Calculated properties

According to r²SCAN, tetragonal Ca<sub>3</sub>GaSn<sub>12</sub> [P4/mmm, No. 123] has a width of hyperbolic range of 0.00 eV and a mean interband ε2 from 800 to 2500 nm of 116.
At the r²SCAN level, orthorhombic AgAlSe<sub>4</sub>Sn [Imma, No. 74] shows a shear modulus of 23.0 GPa, a Young's modulus of 61.6 GPa, a Poisson ratio of 0.34, a density of 5.60 g/cm³, a hydrostatic bulk modulus of 64.3 GPa and a universal anisotropy index of 1.6.
According to r²SCAN, orthorhombic LaN<sub>4</sub>ZnZr<sub>2</sub> [Cmcm, No. 63] has an electrons per atom (filled shells, Zr 4d) of 2.3, a band centre from the Fermi level (filled shells, Zr 4d) of -4.62 eV, an electrons per atom (filled shells, N 2p) of 4.2 and a band centre from the Fermi level (filled shells, N 2p) of -4.65 eV.
According to r²SCAN, NaSc(CN2)2 [Pbcn] has a hole mass (along c) of 1.7 m_e, a hole mass (along a) of 1.7 m_e and a hole mass (along b) of 1.9 m_e.
At the r2SCAN + spin-orbit coupling level, rhombohedral Ba<sub>3</sub>Mn<sub>2</sub>O<sub>9</sub>Pt [R-3m, No. 166] shows a magnetic anisotropy constant of -0.70 MJ/m³ and a magnetic anisotropy energy of -0.44 meV per magnetic atom.
According to r²SCAN, trigonal Hf<sub>5</sub>K<sub>4</sub>O<sub>12</sub> [P-3m1, No. 164] has an electron mass (in the ab plane) of 1.1 m_e and an electron mass (along c) of 1.7 m_e.
At the r²SCAN level, Zr2MoCu [Fm-3m] shows an absorption of a small sphere in water (400 to 700 nm) of 14 μm²/μm³ and an absorption of a small sphere in water (700 to 1350 nm) of 3.4 μm²/μm³.
At the r2SCAN+rVV10 level, tetragonal BiLaSb<sub>2</sub> [P4/mmm, No. 123] shows a states at the Fermi level per eV per atom of its element (La 5d) of 0.42, a states at the Fermi level per eV per atom of its element (La 4f) of 0.15, a states at the Fermi level per eV per atom of its element (Bi 6s) of 0.042, a states at the Fermi level per eV per atom of its element (Bi 6p) of 0.47, a states at the Fermi level per eV per atom of its element (Sb 5s) of 0.035 and a states at the Fermi level per eV per atom of its element (Sb 5p) of 0.49.
At the HSE06 level, monoclinic AgPu<sub>2</sub>Rb<sub>3</sub>S<sub>6</sub> [C2/m, No. 12] shows a computed band gap of 1.37 eV.
According to r2SCAN+rVV10 shifted to the HSE06 gap, Y3AlSe6 [Cmc21] has a computed onset above band gap of 0.20 eV, an onset of direct absorption at 10 per μm of 3.50 eV, a direct absorption at 589 nm of 0.00 per μm and an efficiency of an ideal solar cell 0.5 μm thick by direct absorption of 6.9 %.
At the r2SCAN+rVV10 level, Cs3ZnBr5 [I4/mcm] shows an electrons per atom (filled shells, Cs 5p) of 6.0, a band centre from the valence band top (filled shells, Cs 5p) of -6.66 eV, an electrons per atom (filled shells, Zn 3d) of 10, a band centre from the valence band top (filled shells, Zn 3d) of -5.57 eV, an electrons per atom (filled shells, Br 4p) of 5.7 and a band centre from the valence band top (filled shells, Br 4p) of -1.14 eV.
According to r2SCAN+rVV10, triclinic S<sub>11</sub>Ta<sub>2</sub>Tl<sub>4</sub> [P-1, No. 2] has a volume of 25.4 Å³/atom. When it is measured, the volume is 25.74 Å³/atom (diffraction).